| Crystal | Symmetry | System | expt. | Theory | Remark | Result |
|---|---|---|---|---|---|---|
| Fe5Co2Pt | R3m | - | - | HSE | - | N(E) within ~0.2 eV of EF 0.279 states/eV per atom; spin polarization near the Fermi level -14.63 %; maximum local spin moment 3.359 μ_B |
| Cu2 Ge1 Sb2 Sr1 | P-3m1 | +2% (0001) biaxial strain | - | WC | - | N(E) within ~0.2 eV of EF 0.147 states/eV per atom |
| Sn2Si4GeC | Pm | +2.25% shear strain between [001] and [010] | - | r²SCAN | - | N(E) within ~0.2 eV of EF 0.082 states/eV per atom; E(ε) − E(0) 1.788 meV atom⁻¹; shear component of the stress tensor 1.218 GPa |
| PdCo2Sn4 | C2/m | -0.8% biaxial strain in the (100) plane | - | GGA-PBEsol | - | N(E) within ~0.2 eV of EF 0.641 states/eV per atom; E(ε) − E(0) 1.431 meV atom⁻¹; ⟨σ∥⟩ (tension positive) -1.681 GPa |
| Ag1 Ir2 Rh3 | P3m1 | - | - | OFR2 | - | N(E) within ~0.2 eV of EF 1.252 states/eV per atom |
| Nb4O5 | I4/m | - | - | GGA-PBEsol | - | N(E) within ~0.2 eV of EF 0.317 states/eV per atom |
| Co3 Ni2 Pd1 | P3m1 | - | - | N12 | - | N(E) within ~0.2 eV of EF 1.133 states/eV per atom; spin polarization near the Fermi level -72.08 %; maximum local spin moment 1.690 μ_B |
| Co2 Er1 Zr1 | P4/mmm | - | - | GGA-PBEsol | - | N(E) within ~0.2 eV of EF 2.064 states/eV per atom; average electron speed at the Fermi level 1.067 10⁵ m/s; spin polarization near the Fermi level -70.81 %; maximum local spin moment 2.566 μ_B |
| Nb2CSe2 | R-3m | +1% biaxial strain in the (0001) plane | - | rev-vdW-DF2 | doubtful: the average over energy may be far from the value at the Fermi level itself, and can even change the other way | N(E) within ~0.2 eV of EF 0.238 states/eV per atom |
| SrLa2Ag3Au3 | P-62m | - | - | vdW-DF3-opt1 | - | N(E) within ~0.2 eV of EF 0.685 states/eV per atom |
| Ta4VMn5 | P4/mmm | +1% biaxial strain in the (001) plane | - | optB88-vdW | - | N(E) within ~0.2 eV of EF 0.312 states/eV per atom |
| Pm1 Po1 | Fm-3m | - | - | vdW-DF | - | N(E) within ~0.2 eV of EF 0.691 states/eV per atom; average electron speed at the Fermi level 7.031 10⁵ m/s |
| Mo1 Ti1 | P4/nmm | with the lattice vectors of MoW | - | GGA-PBEsol | - | N(E) within ~0.2 eV of EF 1.428 states/eV per atom; average electron speed at the Fermi level 3.333 10⁵ m/s |
| Sc4ZrN5 | I4/m | +1% biaxial strain in the (100) plane, other dimensions held | - | r²SCAN | - | N(E) within ~0.2 eV of EF 0.146 states/eV per atom; E(ε) − E(0) 3.929 meV atom⁻¹; ⟨σ∥⟩ (tension positive) 5.326 GPa |
| Al2 La1 Li3 | P6/mmm | - | - | r²SCAN | doubtful: the cells may differ in a second way, such as a distortion that only some of them made, so their differences needn't come from the stated change | N(E) within ~0.2 eV of EF 0.646 states/eV per atom |
| fct iron platinum | - | under 4 GPa pressure | FePt (P4/mmm): ordered moment = 2.8 μB (for Fe, by neutron diffraction, on a bulk sample) | GGA-PBEsol | - | N(E) within ~0.2 eV of EF 0.633 states/eV per atom; average electron speed at the Fermi level 5.048 10⁵ m/s; spin polarization near the Fermi level -32.55 %; maximum local spin moment 2.806 μ_B; orbital part of the moment on the most strongly magnetic element 0.060 μ_B |
| In2Al2PAs3 | Cmmm | at 4 GPa | - | GGA-PBEsol | - | N(E) within ~0.2 eV of EF 0.447 states/eV per atom |
| Sm2CN2O2 | P-3m1 | - | - | GGA-PBEsol | - | N(E) within ~0.2 eV of EF 1.844 states/eV per atom; spin polarization near the Fermi level 100 %; maximum local spin moment 5.016 μ_B |
| Fe2Co4Si3Ge | Pmm2 | +1% uniaxial strain along [001] | - | GGA-PBEsol | - | N(E) within ~0.2 eV of EF 0.754 states/eV per atom; spin polarization near the Fermi level -26.54 %; maximum local spin moment 1.977 μ_B; E(ε) − E(0) 0.892 meV atom⁻¹; σ (uniaxial, tension positive) 2.764 GPa |
| Cl3 Cs1 Ga1 | Pm-3m | P1 starting geometry | - | WC | - | N(E) within ~0.2 eV of EF 0.178 states/eV per atom; total energy with respect to the Pm-3m structure 0.00 meV atom⁻¹ |
| Cu3 Ni4 | I4/mmm | -1.5% (001) biaxial strain | - | HSE | - | N(E) within ~0.2 eV of EF 0.373 states/eV per atom; spin polarization near the Fermi level -44.93 %; maximum local spin moment 0.932 μ_B |
| Se4 Te2 V3 | Cm | - | - | TASK | - | N(E) within ~0.2 eV of EF 0.451 states/eV per atom |
| Mn3 Ru1 Ti4 | Pmmm | - | - | r²SCAN | doubtful | N(E) within ~0.2 eV of EF 0.720 states/eV per atom; spin polarization near the Fermi level -65.03 %; maximum local spin moment 2.479 μ_B |
| Ti3HfCN3 | P4/mmm | - | - | r²SCAN | - | N(E) within ~0.2 eV of EF 0.378 states/eV per atom |
| Hf1 Pd1 Sb1 | P-62m | - | - | r²SCAN | - | N(E) within ~0.2 eV of EF 0.741 states/eV per atom |
| YPtP | P-6m2 | - | - | LDA | - | N(E) within ~0.2 eV of EF 0.396 states/eV per atom; average electron speed at the Fermi level 5.298 10⁵ m/s |
| γ′-trinickel aluminide | - | - | shear modulus = 77.8 GPa (L1_2), Young's modulus = 203.1 GPa (polycrystal, 298 K), C11 = 224 GPa (single crystal) | GGA-PBEsol | - | N(E) within ~0.2 eV of EF 0.889 states/eV per atom; average electron speed at the Fermi level 2.392 10⁵ m/s; spin polarization near the Fermi level -38.06 %; G_Hill 95.92 GPa; E_VRH 248.8 GPa; second-order elastic constant C11 271.9 GPa |
| Au2 In2 Sb1 | P-3m1 | - | - | MS2 | doubtful: the k-mesh, or the interpolation on it, may be too coarse | N(E) within ~0.2 eV of EF 0.376 states/eV per atom |
| As2 Ca1 Cu4 | R-3m | +1.2% shear, axes [11-20] and [1-100] | - | WC | - | N(E) within ~0.2 eV of EF 0.220 states/eV per atom |
| Ga4 Sc1 Zr1 | P6/mmm | - | - | LDA | - | N(E) within ~0.2 eV of EF 0.269 states/eV per atom |
| Ir7 Ni2 Rh1 | P3m1 | +3% axial strain along [0001] at fixed cross-section | - | HSE | doubtful: the average over energy may be far from the value at the Fermi level itself, and can even change the other way | N(E) within ~0.2 eV of EF 0.923 states/eV per atom |
| Cu4 Mg1 Zr1 | F-43m | - | - | revTPSS | - | N(E) within ~0.2 eV of EF 0.439 states/eV per atom |